Calculated properties

Na2AuCoO4 in Amm2, orthorhombic
functional: PBEsol
remark: not the ground state
net magnetic moment μ: 0.25 Bohr magnetons per atom

V2MnPd8, (100) thin film, about 13 Å thick (on the ordered crystal's own axes)
functional: HSE06
net magnetic moment μ: 0.83 Bohr magnetons per atom

Mn4CuS8 in F-43m, cubic, (0 0 1) facet, 13.8 Å film
functional: PBEsol
remark: not the ground state; doubtful
net magnetic moment μ: 0.16 Bohr magnetons per atom

FeCoNi3 in I4mm, tetragonal, (1 1 0) facet, 3.5 Å film
functional: PBEsol
net magnetic moment μ: 1.34 Bohr magnetons per atom

NpS2 in P4/nmm, (001) surface, 14.9 Å film
functional: HSE06
net magnetic moment μ: 1.25 Bohr magnetons per atom

CoPd2Ni in R3m, (11-20) surface, 5.3 Å film
functional: r2SCAN
net magnetic moment μ: 0.90 Bohr magnetons per atom

SrMn2C2 in I4/mmm, tetragonal, (1 0 0) facet, 5.3 Å film
functional: optPBE-vdW
net magnetic moment μ: 0.55 Bohr magnetons per atom

Co2Pt, (001) thin film, about 11 Å thick, with Fe for the outermost Co
functional: WC
net magnetic moment μ: 1.54 Bohr magnetons per atom

Y4Co3Ga in Pmm2, orthorhombic
functional: r2SCAN
net magnetic moment μ: 0.23 Bohr magnetons per atom

Mn3Ir in Pm-3m, cubic
functional: v2-sregTM
remark: doubtful
net magnetic moment μ: 0.68 Bohr magnetons per atom

VMoF6 in R-3, (10-10) surface, 4.5 Å film
functional: r2SCAN
net magnetic moment μ: 0.62 Bohr magnetons per atom

Rb2MnCu2Te4, (110) thin film, about 8 Å thick (on the ordered crystal's own axes), with Se for the outermost Te
functional: LDA
net magnetic moment μ: 0.33 Bohr magnetons per atom

Mn2Pd4MgBi in C2/m, monoclinic
functional: r2SCAN
net magnetic moment μ: 1.14 Bohr magnetons per atom

Pt2Ni in I4/mmm, (001) surface, 22.0 Å film
functional: HSE06
net magnetic moment μ: 0.58 Bohr magnetons per atom

VSn2TaTe2Se6 in Pm, monoclinic
functional: v2-sregTM
net magnetic moment μ: 0.10 Bohr magnetons per atom

Co4Pd in R-3m, rhombohedral, (11-20) facet, 5.1 Å film
functional: HSEsol
remark: doubtful: the cells may be in different spin or electronic states, so their differences needn't come from the stated change
net magnetic moment μ: 1.70 Bohr magnetons per atom

VSnO4 in I41md
functional: GAM
net magnetic moment μ: 0.17 Bohr magnetons per atom

MoRu2Co in P-6m2, hexagonal, (11-20) facet, 8.1 Å film
functional: r2SCAN+rVV10
net magnetic moment μ: 0.67 Bohr magnetons per atom

Y2NiF8 in C2/m, monoclinic, (1 1 0) facet, 16.5 Å film
functional: HSE03
net magnetic moment μ: 0.18 Bohr magnetons per atom

FeIr2Ni8 in C2/m, monoclinic, (1 1 0) facet, 6.8 Å film
functional: HISS
remark: doubtful: the run may have ended in a false, metastable or unconverged electronic or spin state
net magnetic moment μ: 1.18 Bohr magnetons per atom

CrSeI in P21/m, monoclinic
functional: TM
net magnetic moment μ: 1.00 Bohr magnetons per atom

ScTi3, (001) thin film, about 9 Å thick ({0001} on the underlying hexagonal axes), with Sn for the outermost Sc
functional: PBEsol
net magnetic moment μ: 0.02 Bohr magnetons per atom

LaFe2Si in R3m, rhombohedral, (11-20) facet, 3.9 Å film
functional: PBEsol
net magnetic moment μ: 0.77 Bohr magnetons per atom

CuFeSb in R3m
functional: r2SCAN
net magnetic moment μ: 0.93 Bohr magnetons per atom
expt.: CuFeSb (P4/nmm): saturation moment per atom = 0.5667 μB (polycrystal, 2 K, SQUID magnetometry)